Computed values

According to CAM-B3LYP, tetragonal CrHfF6 (No. 139) (6 GPa) has a highest spin moment of any atom of 3.728 μ_B.
According to HSE, tetragonal Rb3RhO4 (No. 139) (lattice parameters set to Cs3RhO4 values) has a highest spin moment of any atom of 0.921 μ_B.
At the GGA-PBEsol level, orthorhombic Au7AgCoSn3 (No. 44) shows a highest spin moment of any atom of 1.044 μ_B.
At the r²SCAN level, monoclinic CdMnSe2 (No. 8) (+1.6% biaxial strain parallel to (001), zero out-of-plane strain) shows a highest spin moment of any atom of 4.412 μ_B, an E_strain of 4.960 meV atom⁻¹ and an average in-plane stress (tensile positive) of 1.777 GPa.
According to WC+U, Mg4VO5 (I4/m) (spins parallel) has a highest spin moment of any atom of 2.463 μ_B.
At the WC level, trigonal Ce2S2Te (No. 164) shows a highest spin moment of any atom of 0.914 μ_B.
According to HSE12s, rhombohedral Na2OsCl6 (No. 148) ((0001) biaxial strain, ε = -1.5%) has a highest spin moment of any atom of 1.687 μ_B.
At the GGA-PBEsol level, cubic MnZnGa4O8 (No. 216) ((111) biaxial strain, ε = +1%) shows a highest spin moment of any atom of 4.364 μ_B, an E_strain of 2.031 meV atom⁻¹ and an average in-plane stress (tensile positive) of 3.307 GPa.
According to GGA-PBEsol, Li3UO4 (I4/mmm) has a highest spin moment of any atom of 1.052 μ_B.
According to PBE0, cubic perovskite CsMnCl3 ((001) biaxial strain, ε = +3%) has a highest spin moment of any atom of 4.546 μ_B.
According to LDA+U, rhombohedral FeBr3 (No. 148) (2 GPa) has a highest spin moment of any atom of 3.858 μ_B. As measured, FeBr3 (R-3) at ambient pressure has an ordered moment of 4.9 μB (single crystal, for Fe, 4.8 K, single-crystal neutron diffraction).
According to rev-vdW-DF2, trigonal HfTiBr6 (No. 162) ((11-20) biaxial strain, ε = +4.5%) (remark: doubtful: the k-mesh, or the interpolation on it, may be too coarse) has a highest spin moment of any atom of 0.554 μ_B.
According to r²SCAN, trigonal BaScRhO6 (No. 163) ((0001) biaxial strain, ε = -1%) has a highest spin moment of any atom of 1.034 μ_B, an E_strain of 1.826 meV atom⁻¹ and an average in-plane stress (tensile positive) of -1.689 GPa.
At the r²SCAN level, orthorhombic BiFeO3 (4 GPa) (remark: not the ground state) shows a highest spin moment of any atom of 4.139 μ_B. In experiments on BiFeO3 (rhombohedrally distorted perovskite, R3c) at ambient pressure, the ordered moment is 4.11 μB (single crystal, for Fe).
According to LDA+U, triclinic MnC18N5H16O4 (No. 2) (+3% strain applied along the [001] axis) has a highest spin moment of any atom of 3.722 μ_B.
According to HSE06+D3(BJ), Ti2V2SSe7 (P3m1) has a highest spin moment of any atom of 1.305 μ_B.